| compound | symmetry | system | theory | remark | result | expt. |
|---|---|---|---|---|---|---|
| monoclinic MnSnS₄ (manganese tin sulfide) | P2/m | shear strain of +1.5% between the [010] and [001] directions | DFT-r2SCAN | - | net magnetic moment 0.50 μB per atom | - |
| tetragonal ZrTiAs (zirconium titanium arsenide) | I4/mmm | - | DFT-r2SCAN | - | density of states within about 0.2 eV of the Fermi level 0.495 states/eV per atom | - |
| hexagonal PtPd intermetallic | P6₃/mmc | lattice parameters set to PtAu values | DFT-r2SCAN | - | resistivity from phonons at 300 K (in the basal plane) 19.34 μΩ cm; resistivity from phonons at 300 K (along c) 48.82 μΩ cm; electron-phonon coupling constant λ 0.710; electrons' mean free path at 300 K 2.986 nm | - |
| rhombohedral YMn₂Zn intermetallic | R3m | - | BEEF-vdW | - | density of states within about 0.2 eV of the Fermi level 0.847 states/eV per atom; mean Fermi velocity 2.359 10⁵ m/s; largest spin moment on one atom 0.000 μB | - |
| monoclinic InGaAl₂Sb₃As | Cm | - | DFT-r2SCAN | - | formation energy -0.28 eV per atom | - |
| 1T-NbSe₂ | - | at 8 GPa | rVV10 | - | lattice constant a 3.415 Å; lattice constant c 5.948 Å; density 6.935 g/cm³; mean distance to the nearest neighbour 2.601 Å; shortest distance from Nb to its first shell of neighbours 2.601 Å; longest distance from Nb to its first shell of neighbours 2.601 Å | NbSe2 (CdI2 type, P-3m1) at ambient pressure: a = 3.53, c = 6.29 Å (listed with 1050 C); NbSe2 (P63/mmc) at ambient pressure: density 6.3 g/cm³ |
| tetragonal AgHg₂AlO₄ (silver mercury aluminum oxide) | I4̄2m | - | DFT-r2SCAN | - | formation energy -1.12 eV per atom | - |
| tetragonal Cd₄S₃Se | I4/mmm | - | PET-MAD-S 1.6 (machine-learned potential) | - | volume 20.9 Å³ per atom | - |
| cubic HgTe (mercury telluride) | F4̄3m | (001)-plane biaxial strain: -1.5% | DFT-r2SCAN | - | energy relative to the unstrained cell 1.844 meV/atom; mean in-plane stress, positive in tension -0.571 GPa | - |
| orthorhombic VTiB₂ (vanadium titanium boride) | Amm2 | at 10 GPa | DFT-HSE06 | - | volume 9.2 Å³ per atom | - |
| orthorhombic Ta₄Nb₂V intermetallic | Cmmm | - | BLYP | doubtful: it includes the strain energy of another functional's geometry | energy of mixing from Ta4V3 and Ta4Nb3 in the P6/mmm structure 5.100 meV/atom | - |
| monoclinic HfS₃ (hafnium sulfide) | P2₁/m | under uniaxial strain of +4.5% in the [010] direction | PET-OMat-S+D3(BJ) (machine-learned potential) | without LO-TO splitting | highest zone-center phonon frequency 527 cm⁻¹ | unstrained HfS3 (P21/m): highest zone-centre phonon 524 cm⁻¹ (298 K, Ag mode, Raman) |
| CsKCa2As2 | P4mm | - | DFT-PBEsol | - | hole mass (harmonic mean over directions) 0.707 m_e; shear modulus (Hill average) 9.05 GPa; Young's modulus (Hill average) 23.96 GPa; elastic constant C11 46.74 GPa; elastic constant C12 6.00 GPa | - |
| hexagonal CaTe (calcium telluride) | P6₃/mmc | - | DFT-HSE06 | - | calculated band gap 2.82 eV | CaTe (Fm-3m): optical gap 4.1 eV |
| BaLa2S4 | Fd-3m | - | MACE-MPA-0+D3(BJ) (machine-learned potential) | - | Poisson's ratio (Hill average) 0.464 | - |
| triclinic Be₂Al₂Si₂P₅N | P1 | - | DFT-HSE06 | - | calculated smallest direct gap 1.837 eV | - |